Calculated properties

crystal	symmetry	case	functional	remark	result	experiment
ordered NiGe0.5Si0.5	Pmm2, No. 25	+1% [100] uniaxial strain	PBE+D2	-	computed electronic band gap 0.00 eV	-
Fe3Mn	C2/m, No. 12	-	PBEsol	-	electronic DOS in a window of about ±0.2 eV centered on the Fermi energy 1.597 states/eV per atom; avg. Fermi velocity v_F 2.937 10⁵ m/s	-
TaMo5N6	C2/m	at 4 GPa	PBEsol	-	distance from tantalum to the furthest atom in its first coordination sphere 2.169 Å; volume change -1.045 %	-
Mn2IrPd	P4/mmm	-	PBE	not the ground state; doubtful	E_form -0.14 eV/atom	-
CrCo2BSb	Cmcm	-	PBE	-	max. atomic spin moment m_s 2.360 μ_B	-
half-Heusler BiNiY	-	-1.5% (001) biaxial strain	PBE	-	computed direct band gap 0.657 eV	-
ilmenite-type MnSnO3	R-3	-	PBE	-	mean atomic volume 12.4 Å³ per atom	volume = 12.02 Å³/atom (diffraction)
BaPSe3	P21/c, No. 14	+1.6% [001] uniaxial strain	GLLB-SC	doubtful	electron effective mass m* 1.19 m_e	-
N7Nb4Ta3	I4mm, No. 107	-	PBE	-	density ρ 11.10 g/cm^3; avg. NN distance r_NN 2.190 Å; a-axis length 3.109 Å; lattice parameter c 31.34 Å	-
diniobium pentoxide	Pmmn, No. 59	-	PBEsol	-	mean atomic volume 13.9 Å³ per atom	Nb2O5 (C2/c): volume = 11.91 Å³/atom (diffraction)
HfNTi	Cmmm, No. 65	-1.5% [100] uniaxial strain	r2SCAN	-	a-axis length 6.916 Å; b-axis length 7.523 Å; lattice parameter c 3.150 Å; density ρ 9.742 g/cm^3; avg. NN distance r_NN 2.119 Å; smallest first-neighbour distance of nitrogen 2.082 Å	-
trigonal tellurium	P3121, No. 152	+1.5% (0001) biaxial strain	PBEsol+D3	-	mean atomic volume 32.2 Å³ per atom	unstrained Te (P3121): volume = 34.00 Å³/atom (diffraction)